At the PET-OMat-S (machine-learned potential) level, MnNi2Co in P3m1 shows a cell volume per atom of 10.8 Å^3/atom.
According to DFT (LDA), LiSbS2 in C2/c (-0.8% [010] uniaxial strain) has a cell volume per atom of 19.2 Å^3/atom.
At the DFT (PBE) level, InAl2BN4 in Pm shows a cell volume per atom of 10.6 Å^3/atom.
According to DFT (PBEsol), Pt3Pd3GeSi2 in Amm2 has a cell volume per atom of 14.4 Å^3/atom.
According to revPBE, SiIn in Fm-3m has a cell volume per atom of 23.2 Å^3/atom.
According to DFT (r2SCAN), ScBa2TaO6 in P4/mmm (P4/mmm-ordered, unlike-pair fraction 33%) has a cell volume per atom of 14.1 Å^3/atom.
At the PET-OMAD-S (machine-learned potential) level, ordered In0.5Ga0.5As0.5Sb0.5 in Pmm2 shows a cell volume per atom of 28.4 Å^3/atom.
According to MACE-MPA-0 (machine-learned potential), fluorite-type SrBr2 has a cell volume per atom of 34.3 Å^3/atom. In the lab, SrBr2 (P4/n) shows a volume of 32.22 Å³/atom (diffraction).